{"compound": "NiTe", "system": "sheet", "method": "PBE", "cell parameter a [angstrom]": 3.883, "mean nearest-neighbour (NN) spacing [angstrom]": 2.507, "vertical height h between the lowest and highest atoms [angstrom]": 3.650, "smallest first-neighbour distance of tellurium [angstrom]": 2.507, "maximum first-shell bond length around tellurium [angstrom]": 2.527}
{"compound": "Mg2ZnO3", "space_group": "P-3m1", "system": "-2% strain applied along the [0001] axis", "method": "rigid-ion Morse (force field)", "lowest q = 0 optical phonon frequency ν_opt (minus sign if imaginary) [cm-1]": 164.5}
{"compound": "Pb3Sn3STe5", "space_group": "Pmmm", "method": "SevenNet-0 (machine-learned potential)", "atomic volume [Å^3/atom]": 32.9}
{"compound": "PbTi2ZrO6", "space_group": "I-42m", "method": "PBEsol", "magnetization M [μB/atom]": 0.11}
{"compound": "MoReS2Se2", "space_group": "P3m1", "method": "r2SCAN", "D(E) averaged from about 0.4 eV below to about 0.4 eV above EF [states/eV per atom]": 0.411}
{"compound": "Fe2Co3Ga", "space_group": "P4/mmm", "method": "PBEsol", "magnetization M [μB/atom]": 1.59}
{"compound": "Sr5OSe4", "space_group": "I4/mmm", "method": "MACE-MPA-0 (machine-learned potential)", "remark": "without LO-TO splitting", "top zone-centre optical mode [cm-1]": 356}
{"compound": "cubic perovskite PbGeO3", "system": "+2% [001] uniaxial strain, lateral dimensions fixed", "method": "PBEsol", "calculated electronic band gap [eV]": 0.00, "lab value": "PbGeO3 (phase not stated): optical gap = 3.94 eV (powder, nanostructure, flower-like microstructures of nanorods 100-300 nm wide, optical absorption edge)"}
{"compound": "Co4Zr3Ge6", "space_group": "I4/mmm", "method": "PBE", "magnetization M [μB/atom]": 0.00}
{"compound": "L10 PtCo", "space_group": "P4/mmm", "method": "PBEsol", "remark": "not the ground state", "mass density [g/cm^3]": 16.48, "mean nearest-neighbour (NN) spacing [angstrom]": 2.611, "cell parameter a [angstrom]": 2.656, "lattice constant c [angstrom]": 3.627, "average Co-site bond length (12 nearest neighbors) [angstrom]": 2.626, "lab value": "a = 2.691, c = 3.684 Å (diffraction); PtCo (phase not stated): density = 15.74 g/cm³ (annealed, partially ordered)"}
{"compound": "Al2PAs", "space_group": "Pm", "system": "on the lattice of Ga2PAs", "method": "PBEsol", "calculated electronic band gap [eV]": 1.16}
{"compound": "ordered LiTa0.5Nb0.5O3", "space_group": "R3", "system": "+0.8% equibiaxial strain in (0001)", "method": "PBEsol", "perpendicular strain ε⊥ along the (0001) normal [%]": -0.469}
{"compound": "CdZn5S5Se", "space_group": "P3m1", "system": "+1.6% equibiaxial strain in (10-10)", "method": "Stillinger-Weber (force field)", "strain energy [meV/atom]": 4.337, "half-trace of the in-plane stress tensor (compression negative) [GPa]": 1.994}
{"compound": "3C-SiC", "system": "10 GPa", "method": "r2SCAN", "calculated smallest valence-to-conduction band gap at the same k-point [eV]": 5.115, "lab value": "SiC (cubic, F-43m) at ambient pressure: smallest direct gap = 6.0 eV (300 K)"}
{"compound": "ordered Zr0.5Ti0.5O2", "space_group": "P-4m2", "system": "3 GPa", "method": "PET-MAD-S 1.6 (machine-learned potential)", "remark": "without LO-TO splitting", "top zone-centre optical mode [cm-1]": 695, "lab value": "Zr0.5Ti0.5O2 (alloy, Pbcn) at ambient pressure: highest zone-centre phonon = 799 cm⁻¹ (Raman spectroscopy)"}
{"compound": "orthorhombic NiGe", "space_group": "Pnma", "method": "MACE-MPA-0 (machine-learned potential)", "atomic volume [Å^3/atom]": 13.7, "lab value": "volume = 13.40 Å³/atom (diffraction)"}